Calculated properties

- Ag$_3$AuSe$_2$ (silver gold selenide) in R32, Zn replacing Au, 1/4 substitution: r2SCAN lattice constant a 7.349 Å, c 8.545 Å, doped-site bond distance d$_{avg}$, averaged over the 2 nearest neighbours 2.430 Å, per-atom volume change ΔV/V$_0$ -0.395 %
- ZrTiTe$_4$ (zirconium titanium telluride) in P2/m: r2SCAN+D3(BJ) lattice constant a 6.622 Å, lattice parameter b 3.883 Å, c 6.739 Å, density ρ 6.223 g/cm³, avg. NN distance r$_{NN}$ 2.806 Å, mean nearest-neighbour (NN) distance of zirconium for a coordination number of 6 2.879 Å; vs expt.: c = 6.55 Å (X-ray diffraction, on the paper's own axes)
- In$_6$Ga$_2$N$_5$As$_3$ in P3m1: r2SCAN lattice constant a 3.729 Å, c 24.72 Å
- Ta$_3$CN$_2$ in P$\bar{6}$m2, Si replacing C, 1/8 substitution: r2SCAN lattice constant a 2.989 Å, c 17.41 Å, doped-site bond distance d$_{avg}$, averaged over the 6 nearest neighbours 2.386 Å, per-atom volume change ΔV/V$_0$ 2.078 %
- Y$_8$Ge$_5$S in I$\bar{4}$: r2SCAN lattice constant a 8.738 Å, c 8.855 Å
- Y-Ru-Ga compound YRuGa$_5$ in P4/mmm: r2SCAN lattice constant a 4.281 Å, c 6.877 Å
- Ti-Ta-Ru-Al compound Ti$_2$TaRu$_4$Al in P4/mmm, Pd replacing Ru, 1/16 substitution: r2SCAN lattice constant a 4.350 Å, c 6.145 Å, doped-site bond distance d$_{avg}$, averaged over the 8 nearest neighbours 2.697 Å, per-atom volume change ΔV/V$_0$ 0.315 %
- Ca9Sn3O2 in P-3m1: r2SCAN lattice constant a 6.902 Å, c 8.456 Å
- C11b Cr2Al in I4/mmm, Sc substituting for Al, 1 in 9: r2SCAN lattice constant a 2.941 Å, c 8.742 Å, doped-site bond distance d$_{avg}$, averaged over the 14 nearest neighbours 2.774 Å, per-atom volume change ΔV/V$_0$ 2.080 %
- Ta6TiC7 in R-3m, N substituting for C (site 1 of 4), 14.3% N: r2SCAN lattice constant a 3.139 Å, c 53.78 Å, doped-site bond distance d$_{avg}$, averaged over the 6 nearest neighbours 2.255 Å, per-atom volume change ΔV/V$_0$ -0.504 %
- zinc silicate-V in Imma, Bi replacing Si, 1/4 substitution: r2SCAN lattice constant a 5.822 Å, lattice parameter b 11.99 Å, c 8.496 Å, doped-site bond distance d$_{avg}$, averaged over the 4 nearest neighbours 2.114 Å, per-atom volume change ΔV/V$_0$ 7.142 %
- W-Ru-Ni compound WRu$_2$Ni in P4/mmm: r2SCAN lattice constant a 3.818 Å, c 3.648 Å
- C40 CrSi2 in P6222, Mo substituting for Si, 1 in 18: r2SCAN lattice constant a 4.413 Å, c 6.344 Å, doped-site bond distance d$_{avg}$, averaged over the 10 nearest neighbours 2.564 Å, per-atom volume change ΔV/V$_0$ 2.486 %
- Mo-Ru-Ni compound MoRu$_2$Ni in P4/mmm, Au replacing Ru, 1/16 substitution: r2SCAN lattice constant a 3.818 Å, c 3.661 Å, doped-site bond distance d$_{avg}$, averaged over the 12 nearest neighbours 2.720 Å, per-atom volume change ΔV/V$_0$ 0.911 %
- Ag2Te3Mo3O16 in C2: r2SCAN lattice constant a 10.34 Å, lattice parameter b 11.29 Å, c 7.425 Å; vs expt.: b = 11.296 Å (293 K, X-ray diffraction, on the paper's own axes)
- Au-Ag compound Au$_3$Ag in P6$_3$/mmc: r2SCAN lattice constant a 5.772 Å, c 4.863 Å
- Ti$_7$C$_3$N$_4$ in R$\bar{3}$m, Zr replacing Ti (site 2 of 4), 14.3% Zr substitution: r2SCAN lattice constant a 3.060 Å, c 52.56 Å, doped-site bond distance d$_{avg}$, averaged over the 6 nearest neighbours 2.269 Å, per-atom volume change ΔV/V$_0$ 4.060 %
- Z phase (NbCrN): r2SCAN lattice constant a 3.010 Å, c 7.352 Å; vs expt.: a = 3.037, c = 7.391 Å (diffraction)
- Ba$_3$Ti$_2$MoO$_9$ (barium titanium molybdenum oxide) in P$\bar{3}$m1: r2SCAN lattice constant a 5.670 Å, c 6.950 Å
- Ga3AlAs4 in R3m, Si substituting for Al (site 2 of 2), 1 in 6: r2SCAN lattice constant a 4.022 Å, c 78.21 Å, doped-site bond distance d$_{avg}$, averaged over the 4 nearest neighbours 2.402 Å, per-atom volume change ΔV/V$_0$ 0.138 %
- Pt-Cu compound PtCu$_8$ in I4/mmm: r2SCAN lattice constant a 7.678 Å, c 3.652 Å, density ρ 10.85 g/cm³, avg. NN distance r$_{NN}$ 2.515 Å, shortest interatomic distance 2.497 Å
- Ca-Pd-Cu-Zn compound CaPdCuZn in R3m: r2SCAN lattice constant a 4.288 Å, c 14.68 Å
- Sr-Sn compound SrSn$_2$ in P$\bar{3}$m1, As replacing Sn, 1/18 substitution: r2SCAN lattice constant a 4.581 Å, c 5.422 Å, doped-site bond distance d$_{avg}$, averaged over the 3 nearest neighbours 2.834 Å, per-atom volume change ΔV/V$_0$ -0.770 %
- Zr$_5$Ti$_3$N$_8$ (zirconium titanium nitride) in Cmm2, Hf replacing Zr (site 1 of 4), 1/10 substitution: r2SCAN lattice constant a 6.316 Å, lattice parameter b 8.942 Å, c 6.309 Å, doped-site bond distance d$_{avg}$, averaged over the 6 nearest neighbours 2.207 Å, per-atom volume change ΔV/V$_0$ -0.262 %
- Y2Pt3PdGa4 in C222, Ge substituting for Ga (site 2 of 3), 1 in 12: r2SCAN lattice constant a 5.854 Å, lattice parameter b 5.880 Å, c 10.63 Å, doped-site bond distance d$_{avg}$, averaged over the 4 nearest neighbours 2.522 Å, per-atom volume change ΔV/V$_0$ 0.036 %
- B1 zinc selenide: r2SCAN lattice constant a 5.317 Å, density ρ 6.378 g/cm³, avg. NN distance r$_{NN}$ 2.659 Å, mean nearest-neighbour (NN) distance of zinc for a coordination number of 6 2.659 Å; vs expt.: ZnSe (F-43m): density = 5.26 g/cm³ (300 K)
- 2H-niobium diselenide in P6$_3$/mmc: r2SCAN+D3(BJ) lattice constant a 3.457 Å, c 12.91 Å; vs expt.: a = 3.45, c = 12.54 Å (X-ray diffraction)
- In$_2$AlN$_2$P in Pm, As replacing P (next to 4 In), 1/4 substitution: r2SCAN lattice constant a 6.260 Å, lattice parameter b 3.569 Å, c 8.940 Å, doped-site bond distance d$_{avg}$, averaged over the 4 nearest neighbours 2.480 Å, per-atom volume change ΔV/V$_0$ 0.851 %
- Ba$_2$TlNbO$_6$ (barium thallium niobium oxide) in C2/m: r2SCAN lattice constant a 10.31 Å, lattice parameter b 5.951 Å, c 5.983 Å
- rock-salt yttrium monotelluride in Fm$\bar{3}$m: r2SCAN lattice constant a 6.166 Å, density ρ 6.134 g/cm³, avg. NN distance r$_{NN}$ 3.083 Å, mean nearest-neighbour (NN) distance of tellurium for a coordination number of 6 3.083 Å; vs expt.: a = 6.093 Å
- SnAt2, Ag substituting for Sn in a sheet, 1 in 12: r2SCAN lattice constant a 4.541 Å, separation of the outermost nuclei along the surface normal 3.917 Å, doped-site bond distance d$_{avg}$, averaged over the 6 nearest neighbours 3.165 Å, change in the in-plane area per atom -2.445 %
- Ti-Ni-Zn compound TiNi$_3$Zn$_2$ in P$\bar{3}$m1: r2SCAN lattice constant a 4.090 Å, c 9.983 Å